We ran LDA on ZnMgSSe (space group Pmm2) (under 0.5 GPa pressure) and found that its calculated band gap is 1.87 eV.
When MgZn5O6 (space group C222) is calculated with rigid-ion Morse (force field), the volume is 11.7 Å³ per atom.
We ran r2SCAN on CuGdOSe (space group P4/nmm) (+2.25% [100] uniaxial strain) (remark: without LO-TO splitting) and found that its highest zone-center phonon frequency is 494 cm⁻¹.
We ran HSE06 on MoMnTa8 (space group P-1) and found that its transverse speed of sound in a polycrystal is 2.299 km/s and its elastic Debye temperature is 297.9 K.
When MnAg2GeS4 (space group I-4) is calculated with HISS, the calculated band gap is 2.96 eV.
We ran r2SCAN on Al4V3 (space group Immm) and found that its lowest optical phonon at the zone centre (negative if imaginary) is -115.9 cm⁻¹.
We ran PET-MAD-S 1.6 (machine-learned potential) on Pb2CdS2Se (space group I4/mmm) and found that its shear modulus (Hill average) is 21.20 GPa, its Young's modulus (Hill average) is 56.32 GPa, its elastic constant C11 is 87.10 GPa, its elastic constant C12 is 49.79 GPa, its elastic constant C13 is 25.99 GPa and its elastic constant C33 is 114.9 GPa.
We ran r2SCAN on InPd3Ca2 (space group R-3m) and found that its density of states within about 0.2 eV of the Fermi level is 0.431 states/eV per atom.
When marcasite iron(II) disulfide (space group Pnnm) (biaxial ε_∥ = -0.75%, (001) plane) is calculated with r2SCAN, the lattice constant a is 4.395 Å, the lattice constant b is 5.361 Å, the lattice constant c is 3.392 Å, the density is 4.986 g/cm³, the mean distance to the nearest neighbour is 2.200 Å and the shortest distance from S to its first shell of neighbours is 2.193 Å. In the lab, FeS2 (Pnnm) shows a = 4.445, b = 5.425, c = 3.386 Å (diffraction, on the paper's own axes). In the lab, unstrained FeS2 (marcasite, Pnnm) shows a density of 4.88 g/cm³ (given as specific gravity).
When ZrHfB2 (space group Amm2) is calculated with PBEsol, the formation energy is -0.75 eV per atom.
We ran r²SCAN0 on BeHgGeTe4 (space group I-4) and found that its volume is 30.1 Å³ per atom.
We ran HSE06+D3(BJ) on GaIn3Se3S (space group R3m) (+1.5% [1-100]/[0001] shear strain) (remark: without LO-TO splitting) and found that its highest zone-center phonon frequency is 287 cm⁻¹.
When Pt5Ga (space group C2/m) is calculated with PBEsol, the bulk modulus is 256 GPa.
When chalcopyrite MgSiP2 (space group I-42d) is calculated with PET-OMAD-S (machine-learned potential), the shear modulus (Hill average) is 30.97 GPa, the Young's modulus (Hill average) is 81.53 GPa, the elastic constant C11 is 117.9 GPa, the elastic constant C12 is 56.28 GPa, the elastic constant C13 is 63.88 GPa and the elastic constant C33 is 77.24 GPa.
When BaIr2Cd (space group R-3m) is calculated with WC, the density of states within about 0.2 eV of the Fermi level is 0.722 states/eV per atom.
We ran r2SCAN on Al3CuRu2 (space group P3m1) (lattice fixed to that of Ag2CuAl3) and found that its resistivity at 300 K is 100.0 μΩ cm.
When Pt2Mo (space group Immm) ((100) in-plane biaxial strain of +1.6%, no out-of-plane cell relaxation) is calculated with r2SCAN, the lowest optical phonon at the zone centre (negative if imaginary) is 99.40 cm⁻¹.
We ran r2SCAN on SnSi2Ge2 (space group Cm) (at 1.5 GPa) and found that its calculated band gap is 0.44 eV.
We ran PET-OMAD-S (machine-learned potential) on GaAl3As3Bi (space group R3m) and found that its lowest optical phonon at the zone centre (negative if imaginary) is 53.08 cm⁻¹, its mean lattice thermal conductivity at 300 K is 15.60 W/(m K), its lattice thermal conductivity across the c axis at 300 K is 15.10 W/(m K), its lattice thermal conductivity along the c axis at 300 K is 16.59 W/(m K) and its mean lattice thermal conductivity at 300 K with a single isotope of each element is 15.66 W/(m K).
We ran PBEsol on Rb3VO4 (space group P-43m) and found that its Poisson's ratio (Hill average) is 0.397, its longitudinal speed of sound in a polycrystal is 3.598 km/s, its transverse speed of sound in a polycrystal is 1.490 km/s and its elastic Debye temperature is 178.6 K.
We ran r²SCAN+D3(BJ) on InSbTeSSe (space group Pm) and found that its formation energy is -0.27 eV per atom.
When Ni4Pt4FeMn (space group P2/m) is calculated with PBEsol (remark: not the ground state), the formation energy is 0.03 eV per atom.
We ran PBEsol on hafnium diantimonide (space group P4/nmm) and found that its formation energy is -0.41 eV per atom.
When Ti6Ga2C (space group P4/mmm) (+2% uniaxial strain along [001], other dimensions held) is calculated with LAK, the density of states within about 0.2 eV of the Fermi level is 0.943 states/eV per atom.